crystal  symmetry  system  theory  result  experiment
hydroxylborite (Mg3(BO3)(OH)3)  -  -  r2SCAN meta-GGA  net spin moment 0.0 Bohr magnetons per atom  -
sodium phosphide  Fm-3m, No. 225  -  r2SCAN+rVV10  atomic volume 20 Å^3/atom  Na3P (P63/mmc): volume = 23.32 Å³/atom (165 K, diffraction)
Sr3Pb4Te7  R3, No. 146  -  r2SCAN+rVV10  enthalpy of formation -1.1 eV atom⁻¹  -
Ba3BiFe2O9  Pnnm, No. 58  -  r2SCAN+U  enthalpy of formation -2.2 eV atom⁻¹  -
Zr3Cu4Si4  Immm, No. 71  -  r2SCAN meta-GGA  mass density 6.51 g/cm^3; formation energy with respect to competing phases -19 meV atom⁻¹; cohesive energy E_c 5.29 eV atom⁻¹; density of states at the Fermi level 0.44 per eV per atom  -
VCr3  Fm-3m, No. 225  (110) surface plane  r2SCAN meta-GGA  surface formation energy 2.6 J m-2  -
Ni4BeH3  I4mm, No. 107  -  r2SCAN meta-GGA  net spin moment 0.0 Bohr magnetons per atom  -
LiLaSi2S6  P1, No. 1  -  r2SCAN meta-GGA  enthalpy of formation -1.3 eV atom⁻¹  -
chromium vanadate  I41md, No. 109  -  r2SCAN+U+rVV10  maximum local magnetic moment 2.29 μ_B; saturation magnetic polarisation J_s 0.60 T; energy change from FM to the most stable non-FM ordering 20 meV per magnetic atom  CrVO4 (Cmcm): ordered moment = 2.1 μB (for Cr, 4.2 K)
Rb3SbSe2F4  C2  -  r2SCAN+rVV10  net spin moment 0.0 Bohr magnetons per atom  -
Cs2PbMgF6  Fm-3m  -  DFT (PBE)  atomic volume 19 Å^3/atom  -
NdB4  P4/mbm  -  DFT (PBE)  B_0 175 GPa  -